[r2SCAN] zirconium titanium hafnium silicide Zr2Ti2Hf3Si5 (C2, No. 5): lattice parameter a = 9.536 Å, unit cell dimension b = 8.527 Å, cell length c = 5.201 Å, D_calc = 7.494 g/cc, average nearest-neighbor distance = 2.722 Å, conventional unit cell angle β = 90.83 degrees
[PBE] Li8O3S (P-42m, No. 111): theoretical electronic band gap = 2.6 eV
[HSE06@PBE] niobium oxide Nb2O5 (Pmm2, No. 25): theoretical smallest valence-to-conduction band gap at the same k-point = 3.958 eV; vs measured: Nb2O5 (orthorhombic, Pbam): band gap = 3.5 eV
[LAK] rock-salt YS: cell volume per atom = 22 Å3/atom; vs measured: volume = 20.65 Å³/atom (diffraction)